| crystal | space group | case | theory | remark | result | expt. |
|---|---|---|---|---|---|---|
| LaKSiSe₄ | P2₁ | neutral potassium vacancy defect, 28-site supercell | HSE06 | - | calculated largest gap near EF 3.060 eV; calculated E_LUMO − E_HOMO 0.000 eV | - |
| ordered InTe₀.₂₅S₀.₇₅ | Pm | neutral tellurium vacancy defect, 32-site supercell | HSE06 | - | calculated largest gap near EF 1.710 eV; calculated E_LUMO − E_HOMO 1.710 eV | - |
| VLi₂GeO₅ | P4/nmm | bismuth replacing germanium, site fraction 1/4 | BEEF-vdW | - | calculated largest gap near EF 1.610 eV; calculated E_LUMO − E_HOMO 0.000 eV | - |
| chalcostibite CuSbS2 | Pnma | As substituting for Cu, 1 in 8 | revM11 | doubtful | calculated largest gap near EF 4.004 eV; calculated E_LUMO − E_HOMO 4.004 eV | undoped CuSbS2 (Pnma): band gap = 1.5 eV (approximate) |
| ordered ZnS₀.₇₅Se₀.₂₅ | P6₃mc | - | TASK | - | calculated largest gap near EF 3.239 eV; calculated E_LUMO − E_HOMO 3.239 eV | - |
| ordered CdS₀.₁₂₅Se₀.₁₂₅Te₀.₇₅ | Cm | neutral tellurium vacancy defect (site 5 of 6), 32-site supercell | mBEEF | - | calculated largest gap near EF 1.063 eV; calculated E_LUMO − E_HOMO 1.063 eV | - |
| CuC₂N₃ | Cmcm | ruthenium replacing copper, site fraction 1/6 | HSE06+D3 | - | calculated largest gap near EF 2.164 eV; calculated E_LUMO − E_HOMO 2.164 eV; total spin magnetic moment of the cell 3 Bohr magnetons; maximum local spin moment 2.419 Bohr magnetons | - |
| RuPSe | P21/c | Te substituting for P, 8.33% Te | HSE06 | - | calculated largest gap near EF 0.535 eV; calculated E_LUMO − E_HOMO 0.000 eV | - |
| Zn₃HgMg₂Te₆ | P3m1 | - | HSE06 | - | calculated largest gap near EF 1.462 eV; calculated E_LUMO − E_HOMO 1.462 eV | - |
| RuAsP | P2/m | - | SCAN | - | calculated largest gap near EF 0.298 eV; calculated E_LUMO − E_HOMO 0.298 eV | RuAsP (phase not stated): band gap = 0.8 eV |
| rhombohedral KNbO3 | R3m | - | r2SCAN | - | calculated largest gap near EF 2.593 eV; calculated E_LUMO − E_HOMO 2.593 eV | - |
| akimotoite (MgSiO₃) | R-3 | iron replacing silicon, 12.5% Fe doping | HSE06 | doubtful: the result may owe much to the strain of another method's geometry | calculated largest gap near EF 3.402 eV; calculated E_LUMO − E_HOMO 3.402 eV | undoped MgSiO3 (enstatite, Pbca): band gap = 8.8 eV (300 K, normal-incidence specular reflectance) |
| ordered Mg₀.₂₅Cd₀.₇₅S | P3m1 | gold replacing cadmium (site 1 of 3), site fraction 1/12 | r2SCAN | doubtful: the moment doesn't fit the electron count, so bands are partly filled on this k-mesh | calculated largest gap near EF 1.283 eV; calculated E_LUMO − E_HOMO 0.000 eV | - |
| MgHg3Se4 | I-42m | Ga substituting for Hg (site 1 of 2), 1 in 12 | HSE06 | - | calculated largest gap near EF 0.676 eV; calculated E_LUMO − E_HOMO 0.000 eV | - |
| Mn₃Cs₂Te₄ | Ibam | neutral tellurium vacancy defect, 36-site supercell | LC-ωPBE | not the ground state | calculated largest gap near EF 5.954 eV; calculated E_LUMO − E_HOMO 5.954 eV; total spin magnetic moment of the cell 60 Bohr magnetons; maximum local spin moment 4.730 Bohr magnetons | - |
| Zn3SbI3 | Pm | - | RS-DDH | - | calculated largest gap near EF 2.090 eV; calculated E_LUMO − E_HOMO 2.090 eV | - |
| HgGeF₆ | R-3 | oxygen replacing fluorine, site fraction 1/24 | r²SCANh | - | calculated largest gap near EF 3.052 eV; calculated E_LUMO − E_HOMO 3.052 eV; total spin magnetic moment of the cell 1 Bohr magnetons; maximum local spin moment 0.859 Bohr magnetons | - |
| tetragonal TiSrO₃ | I4/mcm | yttrium replacing strontium, site fraction 1/8 | HISS | - | calculated largest gap near EF 4.212 eV; calculated E_LUMO − E_HOMO 0.000 eV | undoped TiSrO3 (perovskite, I4/mcm): band gap = 3.26 eV (single crystal, 3 K, optical absorption) |
| BiSnSbTe₄ | - | lead replacing bismuth in a sheet, site fraction 1/4 | HSE06 | - | calculated largest gap near EF 0.938 eV; calculated E_LUMO − E_HOMO 0.000 eV | - |
| Fe₃Ti₂Sb₂ | R3m | - | HSE06 | - | calculated largest gap near EF 1.736 eV; calculated E_LUMO − E_HOMO 1.736 eV | - |
| double perovskite ScBa₂SbO₆ | - | bismuth replacing antimony, site fraction 1/4 | HISS | - | calculated largest gap near EF 4.310 eV; calculated E_LUMO − E_HOMO 4.310 eV | undoped ScBa2SbO6 (Fm-3m): band gap = 4.2 eV (powder, diffuse reflectance) |
| ZnCu₂I₄ | P-42m | - | RS-DDH | - | calculated largest gap near EF 3.071 eV; calculated E_LUMO − E_HOMO 3.071 eV | ZnCu2I4 (I-42m): band gap = 3.1 eV (film, optical absorption) |
| GaInCaF₆ | P312 | neutral lithium interstitial, 27-site supercell | PBEsol | - | calculated largest gap near EF 1.697 eV; calculated E_LUMO − E_HOMO 0.415 eV | - |
| V₂HfO₆ | C2/m | iron replacing vanadium, site fraction 1/6 | HSE06 | - | calculated largest gap near EF 1.307 eV; calculated E_LUMO − E_HOMO 1.208 eV; total spin magnetic moment of the cell 9 Bohr magnetons; maximum local spin moment 3.924 Bohr magnetons | - |
| Ga3P2As | C2/m | - | HSE06 | - | calculated largest gap near EF 1.193 eV; calculated E_LUMO − E_HOMO 1.193 eV | - |
| Zn₃Be₂SSe₄ | I-4m2 | tellurium replacing sulfur, site fraction 1/5 | HSE06 | - | calculated largest gap near EF 3.018 eV; calculated E_LUMO − E_HOMO 3.018 eV | - |
| hexagonal LiO | P6₃/mmc | potassium replacing lithium (site 2 of 2), site fraction 1/16 | DSH | - | calculated largest gap near EF 6.873 eV; calculated E_LUMO − E_HOMO 6.873 eV | undoped LiO (P63/mmc): optical gap = 3.0 eV (powder, 295 K, UV/Vis diffuse reflectance) |
| beta-NiUO₄ | - | - | DD-r²SCANH | - | calculated largest gap near EF 2.324 eV; calculated E_LUMO − E_HOMO 2.324 eV; maximum local spin moment 1.688 Bohr magnetons | - |
| Na₂B₂Se₇ | P-1 | - | DD-r²SCANH | - | calculated largest gap near EF 2.897 eV; calculated E_LUMO − E_HOMO 2.897 eV | - |
| AlGaBN₃ | Cmc2₁ | - | rSCAN | - | calculated largest gap near EF 4.143 eV; calculated E_LUMO − E_HOMO 4.143 eV | - |
| calcium titanate-type Al₂MgO₄ | - | selenium replacing aluminum, site fraction 1/12 | r2SCAN | doubtful | calculated largest gap near EF 1.580 eV | - |
| V₂Al₂O₇ | C2/c | neutral vanadium vacancy defect, 44-site supercell | r²SCAN50 | doubtful | calculated largest gap near EF 5.181 eV | - |